DFT results

Task: estimate the MACE-MPA-0 (machine-learned potential) result for NbV5 (P-3m1) (+1% uniaxial strain along [0001]).
Answer: volume per atom 14 A^3/atom

Task: estimate the rigid-ion Morse (force field) result for α-SrSiO3 (C2/c) (under uniaxial strain of +1.2% in the [010] direction).
Answer: volume per atom 15 A^3/atom
Measurements on unstrained SrSiO3 (C2/c) find a volume of 14.92 Å³/atom (293 K, diffraction).

Task: estimate the r²SCAN+rVV10 result for GaB2N3 (P-6m2) (lattice fixed to that of AlB2N3).
Answer: average nearest-neighbour interatomic distance 1.622 Å and ⟨dNN⟩ (Ga site, 3-fold coordination) 1.732 Å

Task: estimate the vdW-DF-C09 result for NbMoTe4 (Amm2) (+1.6% uniaxial strain along [100]).
Answer: near-Fermi-level density of states (DOS, window half-width ≈ 0.2 eV) 0.586 states/eV per atom

Q: What does MACE-MPA-0 (machine-learned potential) give for ZnGaAlS4 (I-4) ((001) plane strained biaxially by -1.2%)?
A: The total energy per atom referenced to zero strain is 1.241 meV/atom and the average in-plane stress (tensile positive) is -0.774 GPa.

Q: What does DFT-PBEsol give for MnCoGe (I4mm)?
A: The ΔHf is 0.0 eV/atom.

Task: estimate the DFT-HSE06 result for Mo4IrRhCu2 (P4/mmm) ((001) plane strained biaxially by -3%).
Answer: volume per atom 13 A^3/atom

Q: What does RS-DDH give for Mg5BeSSe5 (R3)?
A: The calculated band gap is 4.3 eV.